DFT results

Calculations on Ta3HfC4 [#12] with DFT (r2SCAN) yield a volume of 11.4 Å³ per atom.
Calculations on CaPbZn2O2S2 [P3m1] with rev-vdW-DF2 yield an elastic Debye temperature of 304.8 K.
Calculations on PbSb2O6 [P-31m] (-4.5% biaxial strain in the (0001) plane) with DFT (PBEsol) yield a volume of 14.1 Å³ per atom. In experiments on unstrained PbSb2O6 (P-31m), the volume is 14.49 Å³/atom (diffraction).
Calculations on manganese monoboride [#63] (+2% biaxial strain in the (001) plane) with DFT (r2SCAN) yield a density of states within about 0.2 eV of the Fermi level of 0.387 states/eV per atom, a mean Fermi velocity of 3.485 10⁵ m/s, a spin polarisation near the Fermi level of 6.82 % and a largest spin moment on one atom of 2.426 μB.
Calculations on Zr2CaSrO6 [#123] with DFT (r2SCAN) yield a density of 4.779 g/cm³, a mean distance to the nearest neighbour of 2.231 Å, a lattice constant a of 4.133 Å, a lattice constant c of 8.264 Å and a mean distance from the Zr site to its 6 nearest neighbours of 2.066 Å.
With AM05, we obtain for AgPtK5O2 [#123] a density of states within about 0.2 eV of the Fermi level of 0.911 states/eV per atom, a shear modulus (Hill average) of 12.65 GPa, a Young's modulus (Hill average) of 32.53 GPa, an elastic constant C11 of 50.23 GPa, an elastic constant C12 of 7.61 GPa and an elastic constant C13 of 10.59 GPa.
With rev-vdW-DF2, we obtain for Ti3S2Te4 [#156] an energy of formation of -0.97 eV per atom.
Calculations on rock-salt LuBi [Fm-3m] with DFT (r2SCAN) yield a density of states within about 0.2 eV of the Fermi level of 0.113 states/eV per atom.